1. AgCuAl2S4 (space group I-42m): r2SCAN ΔEf -0.92 eV per atom
2. 2H-SnS2 (space group P-3m1), -3% uniaxial strain along [1-100], other dimensions held: LDA computed Eg 1.09 eV; vs expt.: unstrained SnS2 (2H, P-3m1): band gap = 2.2 eV (indirect)
3. cotunnite-type PbF2: PBEsol volume 15.7 Å^3/atom; vs expt.: volume = 15.91 Å³/atom (diffraction)
4. Cu2ZnSiSe2Te2 (space group Fmm2), -1% uniaxial strain along [001]: PET-OMAD-S (machine-learned potential) volume 23.3 Å^3/atom
5. Ta2Ti3Ir (space group R-3m): PBEsol lowest zone-centre optic mode frequency (negative when imaginary) 90.73 cm^-1
6. Ba3Ti2O7 (space group I4/mmm): r²SCAN+D3(BJ)-ATM (remark: doubtful) hole effective mass (harmonic mean over directions) 5.124 m₀
7. half-Heusler TiCoSb, +2.4% biaxial strain in the (001) plane: PBEsol mass density 7.460 g/cm³, nearest-neighbor distance averaged over all atoms 2.548 Å, smallest first-neighbour distance of titanium 2.548 Å, distance from titanium to the furthest atom in its first coordination sphere 2.548 Å, (001) out-of-plane strain -1.428 %
8. SrAs2 (space group P21/m): r2SCAN mass density 5.048 g/cm³, nearest-neighbor distance averaged over all atoms 2.744 Å, unit cell dimension a 4.652 Å, unit cell dimension b 3.858 Å, lattice parameter c 8.805 Å, conventional unit cell angle β 98.68 deg
9. MgSc2SiO6 (space group R-3): HSE06 computed lowest direct bandgap 6.626 eV
10. HfAu (space group P4/nmm): HSE06 computed Eg 0.00 eV
11. VAu4 (space group I4/mmm), +1.5% biaxial strain in the (001) plane: HSE03 volume 16.8 Å^3/atom
12. VW3 (space group Immm): SevenNet-0 (machine-learned potential) ΔEf -0.14 eV per atom
13. CsLiZnTe2 (space group I-4m2): r2SCAN volume 31.7 Å^3/atom
14. Zr2AuZn (space group P4mm): PBEsol volume 18.8 Å^3/atom
15. Cu4Al (space group C2/m): MS2 D(E) averaged from about 0.2 eV below to about 0.2 eV above EF 0.292 states/eV per atom
16. LaOH (space group R-3m), on the lattice of AcOH: MS0 computed lowest direct bandgap 4.013 eV
17. Zr3In (space group Pmmm): optB86b-vdW D(E) averaged from about 0.2 eV below to about 0.2 eV above EF 1.186 states/eV per atom
18. YInO3 (space group Pna21): r2SCAN volume 13.0 Å^3/atom; vs expt.: YInO3 (P63cm): volume = 13.86 Å³/atom (diffraction)
19. ordered ScAl0.25Ga0.75 (space group Cm), at 10 GPa: r2SCAN computed Eg 0.00 eV
20. InGa2Sb3 (space group Cmc21): revM06 computed Eg 1.63 eV
21. Mg4InGaBi2N8 (space group Pm): MACE-MPA-0 (machine-learned potential) lowest zone-centre optic mode frequency (negative when imaginary) 67.72 cm^-1
22. Ti3Co2Ir3 (space group P-62m), -2.4% uniaxial strain along [0001]: r2SCAN (remark: without LO-TO splitting) maximum zone-center phonon frequency (no LO-TO splitting) 285 cm^-1
23. B3N2As (space group P3m1), on the lattice of B3N2P: r2SCAN lowest zone-centre optic mode frequency (negative when imaginary) 193.2 cm^-1
24. Ti2Nb4C3 (space group P-3m1): PET-OMAD-S (machine-learned potential) (remark: without LO-TO splitting) maximum zone-center phonon frequency (no LO-TO splitting) 643 cm^-1
25. ZnScS2 (space group R-3m): HISS volume 17.5 Å^3/atom
26. K2AuBr3Cl (space group Amm2): HISS computed Eg 0.00 eV
27. In2GeBi2 (space group C2/m), on the lattice of In2SnBi2: mBEEF computed Eg 0.00 eV
28. TaWPt6 (space group P-6m2): PET-OMat-S (machine-learned potential) ΔEf -0.46 eV per atom
29. Ge2BiSbSe5 (space group Cm), +0.5% uniaxial strain along [100]: SevenNet-0 (machine-learned potential) lowest zone-centre optic mode frequency (negative when imaginary) -80.60 cm^-1
30. HfZrCl4 (space group Pm): HSE06+D3 highest Γ-point phonon frequency of the simulation cell 344.4 cm^-1, ZrCl2–HfCl2 mixing energy (R3m endmembers as reference) 0.365 meV per atom
31. GaAl2BSb4 (space group P3m1): PBEsol elastic constant C33 139.1 GPa, elastic constant C44 26.30 GPa, Poisson's ratio (Hill) 0.270, Vickers hardness predicted by an empirical model 4.848 GPa, longitudinal sound speed in the polycrystalline material 4.542 km/s, polycrystalline shear wave velocity 2.548 km/s
32. MgCd2S3 (space group P3m1): PBEsol computed Eg 1.44 eV